Simulation summary

With r2SCAN meta-GGA, we obtain for Ba2Cu3O6 [P4_22_12] a B_0 of 70 GPa.

With HSE06 hybrid DFT, we obtain for beta-NaAlO2 a net magnetic moment μ of 0.00 μB/atom.

With r2SCAN meta-GGA, we obtain for CaCu5V2O12 [C2] a volume of 9.7 Å³ per atom.

With HSEsol, we obtain for GaAsO4 [I-4] a volume of 16.4 Å³ per atom. As measured, GaAsO4 (P3121) has a volume of 13.63 Å³/atom (293 K, diffraction).

With r2SCAN meta-GGA, we obtain for the NaBaAlWO6(100) surface [F-43m] (remark: may be polar) a surface energy per unit area of 1.25 J/m².

Calculations on HfB4O8 [C2/c] with HSE06 hybrid DFT yield a calculated minimum direct energy gap of 5.87 eV, a mass density of 5.54 g cm⁻³ and a decomposition energy (negative if stable) of 52 meV per atom.

Calculations on Hg2Al2S5 [C2] with r2SCAN meta-GGA yield a modulus of elasticity in shear of 19 GPa and an elastic modulus of 49 GPa.

With r2SCAN meta-GGA, we obtain for Ta2NiAl3 [R-3m] a current spin polarization (I_maj − I_min)/(I_maj + I_min) of 0.00 %, a lowest plasma frequency ω_p along any direction of 3.39 eV, a free-carrier plasma frequency along the direction where it is highest of 3.79 eV, a resistivity–MFP product of 16.1 10⁻¹⁶ Ω m², a best-axis ρλ product of 15.0 10⁻¹⁶ Ω m² and a ρλ along the worst axis of 16.6 10⁻¹⁶ Ω m².

With r2SCAN meta-GGA, we obtain for Ta2Co3Rh3 [Im-3m] a largest atomic magnetic moment of 1.41 Bohr magnetons, a saturation magnetization of 0.36 T, an absolute value of the spin polarization at E_F of 46 % and a magnetic energy difference ΔE = E_other − E_FM (lowest-energy other order) of 6 meV per magnetic atom.

With HSE06 hybrid DFT, we obtain for wollastonite (CaSiO3) [P-1] a calculated electronic band gap of 6.67 eV.

Calculations on Cu2InTe2 [I4/mmm] with r2SCAN+rVV10 yield a formation energy of -0.12 eV per atom.

With r2SCAN+rVV10, we obtain for CuInSe2 [P3m1] a B_0 of 72 GPa. Experiment gives CuInSe2 (I-42d) a bulk modulus of 72 GPa (X-ray diffraction in a diamond anvil cell).